First-principles data

With PBEsol, we obtain for Zn substituting for Al (site 4 of 5) in WMoAl10 (P312) (1 in 30) a lattice constant a of 4.878 Å, a lattice constant c of 8.813 Å, a mean distance from the doped site to its 12 nearest neighbours of 2.766 Å and a change in volume per atom of -0.206 %.
Calculations on Co₄Ru (C2/m) with PBEsol yield a lattice constant a of 8.258 Å, a lattice constant b of 2.515 Å, a lattice constant c of 6.079 Å, a density of 10.24 g/cm³, a mean distance to the nearest neighbour of 2.438 Å and a β of the conventional cell of 120.1 °.
With PBEsol, we obtain for the (010) surface of Ga4AsSb3 (Cm) (8.5 Å film) an electron affinity of 4.01 eV.
Calculations on the (10-10) surface of NaLaTe2 (R-3m) (5.3 Å film) with vdW-DF-C09 (remark: doubtful: it includes the strain energy of another functional's geometry) yield a surface energy of 0.68 J/m2.
With SevenNet-l3i5 (machine-learned potential), we obtain for the (101̄1) surface plane of GeSb₂Se₂Te₂ (R3̄m) (10.6 Å film) a surface energy of 0.06 J/m2.
Calculations on a neutral Zr vacancy in a sheet of HfZrSe4 (24-atom cell) with r2SCAN (remark: doubtful) yield a net spin moment of the cell of 2 μB.
Calculations on the (100) surface plane of body-centered tetragonal indium (13.4 Å film) with LDA (remark: doubtful: it includes the strain energy of another functional's geometry) yield a surface energy of 0.57 J/m2. As measured, In (I4/mmm) has a mean surface energy of 0.674 J/m² (high temperature, near melting point).
With HSE06, we obtain for the (001) surface plane of alpha-cristobalite silica (8.6 Å film) a computed smallest direct gap of 5.495 eV. As measured, bulk SiO2 (P42/mnm) has an optical gap of 8.75 eV (single crystal, 290 K, optical absorption threshold).
With PBEsol+D3(BJ), we obtain for Cd4P6ICl (C2) a mean electron mass of 0.30 m_e.
With HSE06@PBE, we obtain for monoclinic zirconia (P2₁/c) a computed band gap of 5.58 eV. When it is measured, the band gap is 5.5 eV.
Calculations on AlAsInP (R3m) with PET-OMat-S (machine-learned potential) yield a volume of 24.9 Å³/atom.
With PBE, we obtain for PdNiGe2 (Pmn21) a lattice constant a of 3.524 Å, a lattice constant b of 5.664 Å, a lattice constant c of 6.096 Å, a density of 8.472 g/cm³, a mean distance to the nearest neighbour of 2.437 Å and a shortest distance between two atoms of 2.429 Å.
Calculations on CoH₅LiSc (P4/nmm) with PBE yield a lattice constant a of 4.512 Å and a lattice constant c of 6.564 Å.
With BLYP, we obtain for the (110) surface plane of Al₃CuIrNi (P4mm) (8.4 Å film) (remark: doubtful: it includes the strain energy of another functional's geometry) a surface energy of 0.94 J/m2.
Calculations on the (10-10) surface of Ge3Si (P63mc) (13.6 Å film, hydrogen-capped) with LDA yield an ionization energy of 4.45 eV.
Calculations on the neutral V_{O} defect (site 1 of 2) in AlInO₆Sc₂ (R3) (40-atom cell, from the pure elements) with r²SCAN+D3(BJ)-ATM yield a defect formation energy of 6.16 eV.
With rigid-ion Morse (force field), we obtain for Ni2TiO4 (Fd-3m) a volume of 10.6 Å³/atom.
Calculations on the (112̄0) surface plane of GaInN₂ (R3m) (6.8 Å film) with HSE06@PBE yield an ionization energy of 6.17 eV.
Calculations on a neutral Sb-on-Te antisite (next to 4 Bi and 2 Sb) in a sheet of BiSbTe3 (20-atom cell) with HSE06 yield a work function of 5.27 eV.
With PBEsol, we obtain for Al₃GaIn₂N₆ (Cm) a lattice constant a of 12.01 Å, a lattice constant b of 3.246 Å and a lattice constant c of 7.731 Å.
With PBE, we obtain for the (110) surface plane of Au₄Cr (I4/m) (9.3 Å film) a surface energy of 0.99 J/m2.
With PBEsol, we obtain for Pb₂SSe (P2/m) a lattice constant a of 7.349 Å, a lattice constant b of 4.244 Å, a lattice constant c of 10.40 Å, a density of 8.072 g/cm³, a mean distance to the nearest neighbour of 2.981 Å and a β of the conventional cell of 90.00 °.
With PBE, we obtain for the (100) surface of SnGeSi (Ima2) (4.1 Å film, hydrogen-capped) an electron affinity of 3.09 eV.
With PBEsol, we obtain for the (112̄0) surface plane of CInZr₂ MAX phase (P6₃/mmc) (5.0 Å film) a work function of 3.61 eV.